Formula & Symmetry & System & Theory & Remark & Result & experimental value \\
\hline
HfVO4 & I-4m2 & spin-polarized, FM & RPBE & - & net moment 0.17 μB per atom & - \\
MgZnO2 & P3m1 & at p = 2.5 GPa & HSE06@PBE & - & theoretical band gap 3.66 eV & Mg0.5Zn0.5O (alloy): band gap 4.5 eV (film) \\
Y3C2I & P-3m1 & - & PBEsol & - & volume 20.2 Å³ per atom & - \\
AlN & - & -4.5% strain along the [11-20] axis, no transverse cell relaxation & r2SCAN & - & hole mass (harmonic mean over directions) 0.843 m_e & - \\
MoVSe4 & Pc & in the ZrVSe4 lattice & LDA & - & net moment 0.18 μB per atom & - \\
InGa2Al2Sb5 & Imm2 & - & MACE-MPA-0 (machine-learned potential) & - & volume 31.0 Å³ per atom & - \\
YScSi2O7 & C2 & ε_biax = -1.5% in the (001) plane & PBE & - & lattice constant a 6.649 Å; lattice constant b 8.644 Å; lattice constant c 4.801 Å; density 3.708 g/cm³; mean distance to the nearest neighbour 1.735 Å; shortest distance from Sc to its first shell of neighbours 2.106 Å & - \\
fluorite-type LaH2 & Fm-3m & - & PBEsol & - & lowest optical phonon at the zone centre (negative if imaginary) 837.8 cm⁻¹ & - \\
FeIrPtNi & P2/m & - & SevenNet-0 (machine-learned potential) & not the ground state & volume 13.3 Å³ per atom & - \\
FeB-type HfSi & Pnma & +2% uniaxial strain along [100] & rev-vdW-DF2 & - & density of states within about 0.2 eV of the Fermi level 0.239 states/eV per atom; energy relative to the unstrained cell 3.678 meV/atom; uniaxial stress, positive in tension 3.496 GPa & - \\
GeZnSe2 & P4mm & at p = 6 GPa & rev-vdW-DF2 & - & volume 20.0 Å³ per atom & - \\
Sc3InN4 & C2/m & ordering with C2/m symmetry, 38% of pairs unlike & PET-MAD-S 1.6 (machine-learned potential) & - & energy of formation -1.65 eV per atom & - \\
MgSnN2 & R3m & - & HSE03 & - & theoretical band gap 0.66 eV & MgSnN2 (alloy, Fm-3m): band gap 2.3 eV \\
TlAlH4 & I4/mcm & - & PBE & doubtful & lowest optical phonon at the zone centre (negative if imaginary) -815.5 cm⁻¹ & - \\
In6GaAlN8 & P3m1 & under uniaxial strain of -3% in the [0001] direction & PBEsol & - & volume 14.0 Å³ per atom & - \\
Cd3B2Pb3C2 & P-6m2 & - & PBE & - & energy of formation 1.16 eV per atom & - \\
ZrTa2Ge3 & P-3m1 & - & PBE & - & density of states within about 0.2 eV of the Fermi level 0.531 states/eV per atom & - \\
Mo6Cr7 & R-3m & - & PBE & - & volume 13.7 Å³ per atom & - \\
LuGaO3 & P63/mmc & -3.6% strain along the [1-100] axis, no transverse cell relaxation & PBE0@PBE & - & theoretical smallest direct gap 5.851 eV & - \\
Co2Pd2Mn & R3m & - & PBEsol & doubtful & density of states within about 0.2 eV of the Fermi level 1.093 states/eV per atom & - \\
TiOSe & F-43m & - & HSE03 & - & theoretical band gap 0.80 eV & - \\
CoCu3 & Pmmm & ε_biax = +3% in the (001) plane & RPBE & - & net moment 0.38 μB per atom & - \\
NaBiTi2O6 & C2/m & ε_biax = -2% in the (100) plane & r2SCAN & - & lattice constant a 10.95 Å; lattice constant b 5.315 Å; lattice constant c 5.512 Å; density 4.712 g/cm³; mean distance to the nearest neighbour 1.930 Å; shortest distance from Bi to its first shell of neighbours 2.293 Å & unstrained Na0.5Bi0.5TiO3 (alloy, rhombohedral perovskite, R3c): density 6.01 g/cm³ (ceramic, X-ray density, powder XRD Rietveld) \\
SnGe2SiO8 & C2/m & - & MACE-MPA-0 (machine-learned potential) & - & volume 9.9 Å³ per atom & - \\